Computed values

β-TeI [C2/m], Sb substituting for Te (5-fold site), 1 in 12 by LDA -> calculated ε(lowest unoccupied) − ε(highest occupied) 0.062 eV
Rb4CuSi2O7 [P-1, triclinic], neutral interstitial oxygen, 28-atom supercell, referenced to the pure elements by r²SCAN+D4 (remark: doubtful: it includes the strain energy of another functional's geometry) -> E_form 0.80 eV
InCrS3, neutral chromium-on-indium antisite in a sheet, supercell size: 20 atoms by r²SCAN+rVV10 -> calculated widest DOS gap near the Fermi level EF 1.320 eV, calculated ε(lowest unoccupied) − ε(highest occupied) 1.320 eV
gamma-Mg2GeO4, copper incorporated on the germanium sublattice, Cu doping level: 12.5% by r²SCAN+rVV10 -> M_tot per cell 3 μB, largest local spin magnetic moment μ_spin 1.108 μB
ordered Cd0.5Hg0.5S(11-20) surface [R3m, rhombohedral], t_film = 8.3 Å by HSE06@PBE -> calculated E_gap 1.97 eV
HfCoGe [P4/nmm], neutral Co vacancy, 24-atom cell, from the pure elements by PET-OMat-S (machine-learned potential) -> E_form 1.28 eV
Mg3Pt2PdGa3(10-10) surface [P-62m, hexagonal], t_film = 18.1 Å by r2SCAN -> surface energy 1.28 J/m2
Ba2ScP2 [C2/c, monoclinic] by HSEsol -> electronic density of states near the Fermi level (within about 0.4 eV) 0.506 states/eV per atom
FePt2 [I41/amd], (001) surface, 23.0 Å film by PBEsol -> work function 5.24 eV
FeIr3 [P4/mmm, tetragonal], bismuth incorporated on the iridium sublattice (site 2 of 2), 1 in every 24 substituted by LDA (remark: doubtful: it includes the strain energy of another functional's geometry) -> energy of substitution 2.41 eV
Co5Pd2(100) surface [C2/m, monoclinic], t_film = 8.4 Å by PBEsol+SOC -> electronic density of states near the Fermi level (within about 0.2 eV) 1.219 states/eV per atom, largest local spin magnetic moment μ_spin 1.920 μB, maximum absolute local orbital moment 0.125 μB
IrPtNi2Al4 [Cm, monoclinic] by r2SCAN -> electronic density of states near the Fermi level (within about 0.4 eV) 0.417 states/eV per atom
Ca2Pd3AgSb4 [C222, orthorhombic], zinc incorporated on the palladium sublattice (5-fold site), 1 in every 9 substituted by BEEF-vdW (remark: doubtful: it includes the strain energy of another functional's geometry) -> energy of substitution 0.90 eV
NaH3Co2Mo2O10 [C2/m, monoclinic], copper incorporated on the cobalt sublattice, 1 in every 4 substituted by PBEsol+DMFT -> largest paramagnetic-state d-shell local moment at long times 2.840 μB, largest instantaneous d-shell magnetic moment 2.871 μB
monoclinic Ag2CO3, tellurium incorporated on the silver sublattice, 1 in every 12 substituted by optB88-vdW (remark: doubtful: it includes the strain energy of another functional's geometry) -> energy of substitution 0.51 eV
SrUO4(11-20) surface [R-3m, rhombohedral], t_film = 7.8 Å by HSE06 -> mean nearest-neighbour distance 2.103 Å, vertical distance between the film's topmost and bottommost nuclei 6.000 Å, shortest interatomic distance 1.915 Å
Fe4Pt5 [I4/mmm] by r2SCAN (remark: doubtful: the cell's symmetry or starting geometry may have kept it from a lower structure) -> E_f -0.25 eV atom⁻¹
Pd4CuSn [C2/m, monoclinic] by MACE-MPA-0 (machine-learned potential) -> cell volume per atom 15.7 Å3/atom
Ca2Pd3Ga [R-3m] by vdW-DF3-opt1 -> electronic density of states near the Fermi level (within about 0.4 eV) 0.384 states/eV per atom
Pt2PdTe4Se2 [Cm, monoclinic] by r²SCAN+D3(BJ) -> calculated E_gap 0.00 eV
Zr2AlSi2 [Immm] by LDA (remark: doubtful: it includes the strain energy of another functional's geometry) -> E_f -0.80 eV atom⁻¹
ordered HfS0.2Se1.8 [P3m1, trigonal], neutral oxygen in an interstitial position, 45-atom supercell, referenced to the pure elements by r²SCAN+D3(BJ)-ATM -> E_form -1.63 eV
alpha-Sr2VO4 [I4/mmm], (100) surface, 3.8 Å film by PBEsol+DMFT -> calculated E_gap 0.00 eV [experiment: Sr2VO4 (I4/mmm): band gap 0.2 eV (film, optical conductivity)]
MnPbTeO6 [P312, trigonal], fluorine incorporated on the oxygen sublattice, F doping level: 2.78% by HSE06 (remark: not the ground state) -> calculated widest DOS gap near the Fermi level EF 2.361 eV, calculated ε(lowest unoccupied) − ε(highest occupied) 2.361 eV, M_tot per cell 19 μB, largest local spin magnetic moment μ_spin 3.467 μB